Computed values

calcium iodide (R-3m, No. 166), free-standing 2D crystal, 2 layers by HLE17 => theoretical minimum direct band gap 4.742 eV
Al2 As1 Sb1(010) surface (Pmc2_1, No. 26), 14.4 Å film by LDA => theoretical minimum direct band gap 0.670 eV
Br1 I2 La1(001) surface (P2_1/m, No. 11), 7.5 Å film by WC => theoretical minimum direct band gap 2.862 eV
Cu1 Ge1 N1 O1 (Pmc2_1, No. 26) by HSE06 => theoretical minimum direct band gap 2.925 eV
As3 B2 In2 Sb1(010) surface (Cm, No. 8), 3.7 Å film by HSE06 => theoretical minimum direct band gap 1.929 eV
As1 Ca2 Cd1 Sb1(100) surface (Cmc2_1, No. 36), 8.8 Å film by HSE06 => theoretical minimum direct band gap 1.114 eV
KNa2P (Fm-3m), (110) surface, 7.6 Å film by SCAN+rVV10 => theoretical minimum direct band gap 0.425 eV
potassium tantalate(110) surface (C2/c, No. 15), 7.8 Å film by HSE06 => theoretical minimum direct band gap 4.968 eV; vs experimental value: bulk KTaO3 (Pm-3m): smallest direct gap 4.15 eV (295 K, spectroscopic ellipsometry)
zinc-blende AlAs (F-43m), (110) surface, 4.0 Å film by HSE06@PBE => theoretical minimum direct band gap 2.925 eV; vs experimental value: bulk AlAs (zincblende, F-43m): smallest direct gap 3.1 eV (low temperature)
Mo2 O11 Ta1 V1 (R3m, No. 160) by HSE06+D3 => theoretical minimum direct band gap 2.590 eV
S1 Se1 Tl1 Y1(11-20) surface (P6_3mc, No. 186), 10.1 Å film by PBEsol => theoretical minimum direct band gap 1.550 eV
As2 O6 Ra1 (P-31m, No. 162) by PBEsol => theoretical minimum direct band gap 3.630 eV
HfFe2Ge (Fm-3m) by HISS => theoretical minimum direct band gap 2.350 eV
S2 Sb4 Se1 Te3 (Cm, No. 8), free-standing 2D crystal, 1 layer by HSE06+D3(BJ) => theoretical minimum direct band gap 1.377 eV, hole effective mass (harmonic mean over directions) 0.552 m0
Cu2 Ge1 Mg1 Se4(100) surface (I-42m, No. 121), 14.3 Å film by BEEF-vdW => theoretical minimum direct band gap 0.786 eV
As1 Bi1 Sr3(100) surface (Pmmn, No. 59), 4.8 Å film by HSE06 => theoretical minimum direct band gap 0.324 eV
Cd2 Hg2 Te5 Zn1(100) surface (I-4m2, No. 119), 9.1 Å film by HSE06 => theoretical minimum direct band gap 1.608 eV
MgCd3SeTe3 (P3m1), (11-20) surface, 11.3 Å film by HSE06 => theoretical minimum direct band gap 2.291 eV
Fr2ScAgCl6 (Fm-3m), (110) surface, 7.3 Å film by PBEsol => theoretical minimum direct band gap 3.396 eV
Ba2CaWO6 (C2/m), (010) surface, 8.8 Å film by SG4 => theoretical minimum direct band gap 2.496 eV; vs experimental value: bulk Ba2CaWO6 (I4/m): optical gap 3.6 eV (at room temperature, from the onset of optical absorption)
lead(II) oxide (P6_3mc, No. 186), free-standing 2D crystal, 4 layers by r2SCAN+rVV10 => theoretical minimum direct band gap 2.069 eV; vs experimental value: bulk PbO (P4/nmm): smallest direct gap 2.84 eV (300 K, optical absorption)
La2 O1 S2, film, in (010) orientation,, about 8 Å thick (on the ordered crystal's own axes) by PBEsol+D3(BJ) => theoretical minimum direct band gap 2.093 eV
Ac1 C1 F1 N2(010) surface (P2_1/m, No. 11), 8.2 Å film by HISS => theoretical minimum direct band gap 5.105 eV
Cu1 Ir1 S2 (R-3m, No. 166) by HSE06 => theoretical minimum direct band gap 2.357 eV